Calculated properties

PtPd₃V [Cmcm] was studied in r2SCAN meta-GGA, where its E_f equals -0.31 eV/atom.
MgTlNaF₆ [P4₂nm] was studied in r2SCAN meta-GGA, where its ΔE_hull equals 21 meV/atom, its E_coh equals 3.97 eV/atom, its density equals 5.01 g/cm^3 and its heat of formation with spin-orbit effects included equals -2.827 eV/atom.
Ir₂RuV₃ [P4/mmm] was studied in r2SCAN meta-GGA, where its product of resistivity and electron mean free path along the least favourable axis equals 16.0 ×10⁻¹⁶ Ω m².
C3H4N4O2 [P21/c] was studied in r²SCAN+rVV10 shifted to the HSE06 gap, where its direct optical absorption onset E_onset at 1 μm⁻¹ equals 6.36 eV, its calculated optical absorption onset relative to Eg equals 0.02 eV, its direct optical absorption onset E_onset at 10 μm⁻¹ equals 7.03 eV, its optical absorption coefficient for vertical transitions at a wavelength of 589 nm equals 0.00 per μm and its ideal PCE at 0.5 μm absorber thickness (direct transitions only) equals 0.0 %.
GaY₃Si₃ [Imm2] was studied in r2SCAN meta-GGA, where its intensity reflection coefficient at 450 nm equals 46 %, its intensity reflection coefficient at 550 nm equals 53 %, its intensity reflection coefficient at 633 nm equals 50 % and its intensity reflection coefficient at 650 nm equals 49 %.
Within r2SCAN meta-GGA, Ga₃Cu₄RhLa₂ [P4̄m2] is found to have an average Bader charge of La of 1.53 e, an average Bader charge of Rh of -0.76 e, an average Bader charge of Cu of -0.42 e and an average Bader charge of Ga of -0.21 e.
ZnPd₉Ti₂ [P4/mmm] was studied in r2SCAN meta-GGA, where its Re(ε) at 633 nm equals -2.9 and its imaginary relative permittivity (2nk) at 633 nm equals 45.
Pd₇Ta [I4/mmm] was studied in r2SCAN meta-GGA, where its E_f equals -0.33 eV/atom.
Ba₃B₂S₆ [C2/c] was studied in r²SCAN+rVV10, where its shear modulus μ equals 19.8 GPa, its Young modulus equals 50.3 GPa, its Poisson's ratio equals 0.27, its density equals 3.60 g/cm^3, its inverse volume compressibility equals 36.5 GPa and its universal anisotropy index (5G_V/GR + KV/KR − 6) equals 0.10.
perovskite KNiF3 [Pm-3m] was studied in r²SCAN+U, where its shear modulus μ equals 46.1 GPa, its Young modulus equals 117 GPa, its Poisson's ratio equals 0.27, its density equals 3.97 g/cm^3, its inverse volume compressibility equals 86.0 GPa and its universal anisotropy index (5G_V/GR + KV/KR − 6) equals 0.23. In the lab, it shows a shear modulus of 45.6 GPa (VRH average of elastic constants of Rousseau et al.), a Poisson's ratio of 0.273 (cubic perovskite, 298 K, Hill average of measured single-crystal elastic constants, ultrasonic pulse), a density of 3.99 g/cm³ (perovskite) and a bulk modulus of 85.07 GPa (perovskite, 298 K, adiabatic, ultrasonic pulse).
CuLa₂KS₄ [Cmcm] was studied in r²SCAN+rVV10, where its incompressibility equals 51 GPa.
Within r2SCAN meta-GGA, PtPd₅Ni₆ [Immm] is found to have an average atomic basin volume of nickel from Bader analysis of 10.7 Å3, an average atomic basin volume of palladium from Bader analysis of 14.9 Å3 and an average atomic basin volume of platinum from Bader analysis of 16.9 Å3.
La₂NICl₂ [C2/m] was studied in r²SCAN+rVV10, where its principal EFG component Vzz at the N site equals 1.65 ×10²¹ V/m², its N-site field-gradient asymmetry parameter equals 0.19, its magnitude of e²qQ/h at the N site equals 0.814 MHz, its highest N NQR frequency equals 0.650 MHz, its principal EFG component Vzz at the I site equals 4.96 ×10²¹ V/m² and its I-site field-gradient asymmetry parameter equals 0.17.
Within r2SCAN meta-GGA, CaLa2Sn [P4/mmm] is found to have an unscreened Drude ħω_p of 3.53 eV, a lowest unscreened intraband plasma energy over electric-field directions of 2.73 eV, a lowest bulk plasmon energy of 11.71 eV, a Q_LSP (−ε′/ε″) at 633 nm of 0.17, an αs (opaque sample) of 44 % and a daylight transmittance of a 10 nm film of 31 %.
Within r²SCAN+rVV10, cotunnite-type barium iodide is found to have an E_f of -2.10 eV/atom. In experiments on BaI2 (Pnma), the formation enthalpy is -144 kcal/mol (PbCl2 type, 298 K).
Within r²SCAN+U+rVV10, TiKCl₃ [P1] is found to have a first-neighbor distance r(Ti–Cl) of 2.53 Å and a first-neighbor distance r(K–Cl) of 3.14 Å.